According to DFT-PBEsol, tetragonal scheelite BiVO₄ has a V/N of 12.6 A^3/atom. In the lab, BiVO4 (Pbcn) shows a volume of 13.51 Å³/atom (diffraction).
At the PET-OMAD-S (machine-learned potential) level, MgZnO₂ (Pmn2₁) shows a V/N of 11.9 A^3/atom.
According to EAM (force field), CsCl-type AlNi has a V/N of 11.4 A^3/atom. In the lab, AlNi (Pm-3m) shows a volume of 11.96 Å³/atom (diffraction).
According to MACE-MPA-0 (machine-learned potential), K₂Bi₂SnS₆ (P3̄1m) has a V/N of 29.1 A^3/atom.
According to PET-MAD-S 1.6 (machine-learned potential), chalcopyrite AgAlSe2 (I-42d) has a V/N of 24.6 A^3/atom. When it is measured, the volume is 23.83 Å³/atom (diffraction).
At the DFT-PBEsol level, hexagonal close-packed Pb shows a V/N of 29.9 A^3/atom. As measured, Pb (P63/mmc) has a volume of 29.31 Å³/atom (diffraction).
According to SevenNet-l3i5+D3(BJ) (machine-learned potential), zircon-type ScAsO4 (I41/amd) has a V/N of 11.8 A^3/atom.
According to SevenNet-0 (machine-learned potential), CoNiSi₄ (R3̄m) has a V/N of 13.1 A^3/atom.